Computed values

ilmenite SnCdO$_3$ was studied in PBE, where its cell volume per atom equals 13.6 Å³/atom.

Ru$_2$GdB$_2$ (Fddd, orthorhombic) was studied in PBE+U, where its cell volume per atom equals 14.6 Å³/atom.

GaAlN2 (P3m1) (+1.2% biaxial strain in the (0001) plane) was studied in MACE-MPA-0+D3(BJ) (machine-learned potential), where its cell volume per atom equals 11.1 Å³/atom.

Within PBE, TaHfSiGe (Pmmm, orthorhombic) is found to have a cell volume per atom of 17.3 Å³/atom.

Within PBE, HfMoO5 (Pm) (-1.5% uniaxial strain along [100]) is found to have a cell volume per atom of 13.8 Å³/atom.

CuAuCs$_6$O$_2$ (P-6m2, hexagonal) (under biaxial strain of -0.5% in the (0001) plane) was studied in PBEsol, where its cell volume per atom equals 35.7 Å³/atom.

Within r2SCAN, Li2O (Pn-3m) is found to have a cell volume per atom of 11.9 Å³/atom. When Li2O (Fm-3m) is measured, the volume is 8.19 Å³/atom (diffraction).

zincblende InP (F-43m, cubic) was studied in PET-OMat-S (machine-learned potential), where its cell volume per atom equals 26.5 Å³/atom. In experiments on it, the volume is 25.41 Å³/atom (diffraction).

Within PBEsol, SnPbGe2 (Pmm2) is found to have a cell volume per atom of 23.9 Å³/atom.

Within r2SCAN, RuZrSr$_2$O$_6$ (P4/mmm, tetragonal) (remark: not the ground state) is found to have a cell volume per atom of 13.3 Å³/atom.

Within PBEsol, Al$_3$GaP$_3$As (Cm, monoclinic) (under biaxial strain of -1% in the (001) plane) is found to have a cell volume per atom of 20.7 Å³/atom.

Sn2Si2CGe3 (Amm2) was studied in GFN1-xTB (tight binding), where its cell volume per atom equals 21.6 Å³/atom.

Within r2SCAN, Ga$_6$InAlSb$_8$ (F-43m, cubic) is found to have a cell volume per atom of 29.7 Å³/atom.

Within PBE, ordered GeSe$_{0.5}$Te$_{0.5}$ (R-3m, rhombohedral) is found to have a cell volume per atom of 24.7 Å³/atom.

NiGd$_{10}$Sb$_5$ (I422, tetragonal) was studied in PBE+U, where its cell volume per atom equals 27.9 Å³/atom.

WK$_2$Cl$_6$ (Fm-3m, cubic) (under biaxial strain of -1% in the (001) plane) was studied in PBE, where its cell volume per atom equals 27.4 Å³/atom.